Calculated properties

crystal & space group & case & lab value & method & remark & result \\
\hline
A15 Cr$_{3}$Si & - & - & volume 11.81 Å³/atom (diffraction) & DFT-HSE06 & - & volume 11.0 Å3/atom \\
InAlTe3 & Cc & - & - & rMS-RPBEl & - & formation enthalpy -0.40 eV atom⁻¹ \\
EuCuGe$_{3}$ & I4mm & - & - & PBEsol+SOC & - & net spin moment 1.36 Bohr magnetons per atom \\
half-Heusler MnCoTe & - & -3% uniaxial deformation along [111] & - & DFT (LDA) & - & average DOS within approximately ±0.2 eV of the Fermi level 0.452 states/eV per atom; average band velocity magnitude at E$_{F}$ 4.235 10⁵ m/s; degree of spin polarisation around E$_{F}$ 99.99 %; highest spin magnetic moment among all atomic sites 3.292 μ_B \\
Al$_{6}$PAs$_{5}$ & C222 & - & - & DFT-r2SCAN & without LO-TO splitting & top zone-centre optical mode 423 1/cm \\
SnGe$_{3}$C$_{2}$ & P3m1 & P = 7.5 GPa & - & DFT-HSE06 & - & average DOS within approximately ±0.2 eV of the Fermi level 0.125 states/eV per atom \\
BaZn$_{2}$AlSn & Fmm2 & - & - & GAM & - & average DOS within approximately ±0.4 eV of the Fermi level 0.347 states/eV per atom \\
YZnNiGe$_{2}$ & I$\bar{4}$m2 & - & - & PET-OMat-S (machine-learned potential) & - & volume 17.1 Å3/atom \\
Ta$_{5}$V & P4/mmm & +3% uniaxial deformation along [110] & - & PET-OMat-S (machine-learned potential) & - & volume 17.6 Å3/atom \\
CuBO$_{2}$ & I$\bar{4}$2d & - & - & DFT (LDA) & - & volume 7.7 Å3/atom \\
RbKCa$_{2}$As$_{2}$ & P4mm & - & - & TPSSh & - & volume 34.8 Å3/atom \\
MgGa$_{2}$GeN$_{4}$ & I$\bar{4}$2m & - & - & PET-OMAD-S (machine-learned potential) & - & bulk elastic modulus 166 GPa \\
Ba$_{2}$LuO$_{3}$F & P4/nmm & - & - & DFT-PBEsol & - & lowest optical phonon frequency at Γ (imaginary shown as negative) 37.48 1/cm; average ε$_{∞}$ 3.841; n$_{avg}$ (long-wavelength limit, mean over directions) 1.960; n$_{e}$ − n$_{o}$ -0.033 \\
YScTe & P4/nmm & - & - & DFT (LDA) & - & volume 23.5 Å3/atom \\
GaAlBP$_{3}$ & P3m1 & P = 4 GPa & - & MS1 & - & volume 16.9 Å3/atom \\
NaZnSb & P$\bar{6}$m2 & - & - & PET-MAD-S 1.6 (machine-learned potential) & - & formation enthalpy -0.39 eV atom⁻¹ \\
chalcopyrite CdSnAs$_{2}$ & I$\bar{4}$2d & - & band gap 0.26 eV (chalcopyrite) & HISS & - & calculated min. direct gap 0.625 eV \\
TlK$_{4}$CuO$_{2}$S & P4/mmm & - & - & HISS+SOC & - & lowest optical phonon frequency at Γ (imaginary shown as negative) -70.55 1/cm \\
BaSr$_{3}$Bi$_{2}$In$_{2}$S$_{10}$ & Cm & - & - & DFT-r2SCAN & - & electron band mass 0.31 m_e \\
InGaAl3P5 & Imm2 & +1% biaxial strain in the (001) plane, other dimensions held & - & DFT-PBEsol & - & lowest optical phonon frequency at Γ (imaginary shown as negative) 64.92 1/cm; average ε$_{∞}$ 9.339; n$_{avg}$ (long-wavelength limit, mean over directions) 3.056 \\
TaW & P4/nmm & - & - & DFT-r2SCAN & without LO-TO splitting & top zone-centre optical mode 204 1/cm \\
RbBa$_{2}$TaO$_{5}$ & Immm & - & - & HSE06+BSE & - & binding energy E$_{b}$ of the lowest-energy direct exciton 0.812 eV; spectral position of the lowest-energy bright exciton 4.339 eV; real part of the complex refractive index at 589 nm with excitonic effects 2.111 \\
Zr$_{2}$PbGeS$_{6}$Se$_{2}$ & Cm & - & - & HSE06+D3(BJ) & - & calculated band gap E$_{g}$ 1.08 eV \\
Cu$_{2}$In$_{4}$SbPTe$_{4}$ & C222 & - & - & PET-MAD-S 1.6 (machine-learned potential) & - & lowest optical phonon frequency at Γ (imaginary shown as negative) 45.27 1/cm \\
Ga$_{2}$Al$_{2}$As$_{3}$Sb & Amm2 & - & - & DFT-r2SCAN & - & calculated band gap E$_{g}$ 0.50 eV \\
Lu$_{2}$NS & R3m & constrained to the Sc$_{2}$NS lattice & - & DFT-r2SCAN & - & room-temperature resistivity 26.8 uOhm cm \\
CsBiN & C2/m & - & - & DFT (LDA) & - & average DOS within approximately ±0.4 eV of the Fermi level 0.644 states/eV per atom \\
KCuSe & P6$_{3}$/mmc & - & - & DFT-HSE06 & - & calculated band gap E$_{g}$ 1.30 eV \\
CdIn$_{2}$GeO$_{6}$ & R3 & - & - & MACE-MPA-0 (machine-learned potential) & without LO-TO splitting & top zone-centre optical mode 594 1/cm \\
Fr2MoAgCl6 & Fm-3m & - & - & optB88-vdW & - & volume 28.2 Å3/atom \\
Cs$_{2}$Na$_{2}$HgAs$_{2}$ & R$\bar{3}$m & - & - & mBEEF & - & electron band mass 0.33 m_e \\
BiSb3S4F4 & Pm & - & - & HSE06+D3(BJ) & - & volume 17.9 Å3/atom \\